At the DFT (LDA) level, ordered Sn0.25Si0.75 (R3m) (remark: doubtful: it includes the strain energy of another functional's geometry) shows a ΔHf of 0.14 eV/atom.
According to DFT (LDA), a (0 1 0) slab of cementite-type Pd3P (11.1 Å thick) has an electronic density of states near the Fermi level (within about 0.2 eV) of 0.349 states/eV per atom.
At the r2SCAN+rVV10 level, Si substituting for Al (6-fold site) in Al2O3 (R3m) (1 in 14) (remark: doubtful: it includes the strain energy of another functional's geometry) shows a ΔE_sub of 5.33 eV.
At the DFT-PBE level, the (11-20) surface of IrPd2NiSi2 (P3m1) (5.9 Å film) shows a vacuum work function of 4.83 eV.
At the DFT-r2SCAN level, Cu2Ag (P-3m1) shows a volume of 13.6 Å³/atom.
According to DFT (LDA), the (11-20) surface of TaSiC2 (P3m1) (6.4 Å film) has an electronic density of states near the Fermi level (within about 0.2 eV) of 0.292 states/eV per atom.
At the DFT-r2SCAN level, a (001) film of Cu2Sb (about 12 Å thick, with Pb for the outermost Sb) shows an electronic density of states near the Fermi level (within about 0.2 eV) of 0.382 states/eV per atom.
According to PBE+D3(BJ), a sheet of SnGeSb4Te8 (Cm) (1 layer) has a cleavage energy of 0.49 J m⁻².
As measured, InN (P63mc) has an electron affinity of 5.8 eV. According to DFT-HSE06, the (10-10) surface of wurtzite InN (P63mc) (9.3 Å film) has an E_vac − E_CBM of 4.72 eV.
At the PET-MAD-S 1.6 (machine-learned potential) level, a neutral native titanium interstitial in Ti5Ge3 (P63/mcm) (in the titanium-rich limit, using a cell of 32 atoms) shows an energy of formation of 2.46 eV.
At the MACE-MPA-0 (machine-learned potential) level, a (10-10) slab of AlMg (R-3m) (6.1 Å thick) shows a surface energy γ of 0.73 J m⁻².
At the EAM (force field) level, a (1 1 0) slab of AlCo2Fe3 (P4/mmm) (7.9 Å thick) shows a surface energy γ of 1.63 J m⁻².
As measured, SnSe (orthorhombic (GeS-type, Pnma)) has an electron affinity of 4.03 eV ((100) face, photoemission plus optical absorption). According to DFT-PBEsol, a (1 1 0) slab of NaCl-type SnSe (8.4 Å thick) has an E_vac − E_CBM of 3.92 eV.
According to DFT-r2SCAN, TaNbWCo9 (R3m) (remark: doubtful: it includes the strain energy of another functional's geometry) has an energy relative to the composition-weighted average of Ta2WCo9 and Nb2WCo9 in their R3m forms of 0.099 meV/atom.
According to DFT (LDA), a (0 1 0) slab of Al4Co3 (Cm) (6.8 Å thick) has a vacuum work function of 4.13 eV.
According to rev-vdW-DF2, ZrHf2Se6 (P-3m1) has a computed occupied-unoccupied gap of 0.118 eV.